Computed values

| Formula | Space group | Case | Theory | Remark | Result | observed |
|---|---|---|---|---|---|---|
| CsHSn | Ama2, no. 40 | - | r²SCAN | - | volume 34.5 Å³/atom | - |
| B3GaInSb5 | Cm, no. 8 | - | MACE-MPA-0 (machine-learned potential) | - | shear modulus (Hill average) 26.01 GPa; Young's modulus (Hill average) 69.32 GPa; Poisson's ratio (Hill average) 0.333; Vickers hardness (empirical estimate) 3.927 GPa; longitudinal speed of sound in a polycrystal 4.187 km/s; transverse speed of sound in a polycrystal 2.096 km/s | - |
| Cd3Mg2Se6Zn | C222, no. 21 | - | r²SCAN | - | mean electron effective mass 0.15 m_e | - |
| AsB3PSb | P3m1, no. 156 | at a pressure of 8 GPa | evGW@r2SCAN | - | calculated smallest direct gap 2.633 eV | - |
| MoS4Zr | Pm, no. 6 | +1.5% biaxial strain parallel to (001) | HSE06+D3(BJ) | without LO-TO splitting | highest zone-center phonon frequency 412 cm-1 | - |
| Pd4Pt4Zr | Cm, no. 8 | - | GGA-PBEsol | - | longitudinal speed of sound in a polycrystal 4.660 km/s; transverse speed of sound in a polycrystal 2.284 km/s; elastic Debye temperature 308.2 K | - |
| GePbY | Pm, no. 6 | - | WC | - | calculated band gap 0.00 eV | - |
| RbK2NaBr4 | P2/m | - | PET-MAD-S 1.6 (machine-learned potential) | without LO-TO splitting | highest zone-center phonon frequency 153 cm-1 | - |
| AcH6Rh | R-3m, no. 166 | - | WC | - | hole mass (harmonic mean over directions) 0.457 m_e | - |
| K2SnZn2Te4 | C2/m | - | HSE | - | lowest optical phonon at the zone centre (negative if imaginary) 39.99 cm⁻¹ | - |
| GdYIr3Ga | R3m | at 4 GPa | r²SCAN | - | net magnetic moment 1.19 μB/atom | - |
| Ba2F2GeTe2 | P-4m2, no. 115 | - | HSE | without LO-TO splitting | highest zone-center phonon frequency 246 cm-1 | - |
| LaMg2Si2 | I4/mmm, no. 139 | - | HSE | doubtful: it includes the strain energy of another functional's geometry | formation energy -0.51 eV/atom | - |
| A15 V3Ga | Pm-3n | +1.5% biaxial strain in the (001) plane | PET-MAD-S 1.6 (machine-learned potential) | without LO-TO splitting | highest zone-center phonon frequency 255 cm-1 | - |
| Pt2SrZr | P4/mmm, no. 123 | - | r²SCAN | - | lowest optical phonon at the zone centre (negative if imaginary) 70.15 cm⁻¹ | - |
| AuCuF6 | R-3, no. 148 | [0001]–[11-20] shear strain: +3% | PET-MAD-S 1.6 (machine-learned potential) | - | lowest optical phonon at the zone centre (negative if imaginary) 83.12 cm⁻¹ | - |
| Ca4Ga3LiN6 | Im-3m, no. 229 | - | r²SCAN | - | calculated smallest direct gap 1.698 eV | - |
| As2TaW | Imm2, no. 44 | - | r²SCAN | - | density 12.74 g/cm³; mean distance to the nearest neighbour 2.580 Å; lattice constant a 3.388 Å; lattice constant b 3.432 Å; lattice constant c 11.53 Å; mean distance from the W site to its 6 nearest neighbours 2.575 Å | - |
| MoNiRuW | Pmmm, no. 47 | - | HISS | - | calculated band gap 0.00 eV | - |
| zincblende AlAs | - | +1.5% biaxial strain parallel to (001) | r²SCAN | - | energy relative to the unstrained cell 3.728 meV/atom; mean in-plane stress, positive in tension 1.718 GPa | - |
| NaRuF6 | R-3 | - | HSE | doubtful: it relaxed to a cell whose proportions differ from the given one's by over 8% | largest spin moment on one atom 1.896 μB | - |
| Sn2MnTe4 | C2/m | - | GGA-PBEsol | - | net magnetic moment 0.51 μB/atom | - |
| CdSb2 | I4122 | +1.5% biaxial strain in the (110) plane | GGA-PBEsol | - | volume 31.2 Å³/atom | - |
| SrPbO3 | C2/m | - | GGA-PBEsol | - | volume 16.3 Å³/atom | SrPbO3 (Pnma): volume = 14.54 Å³/atom (diffraction) |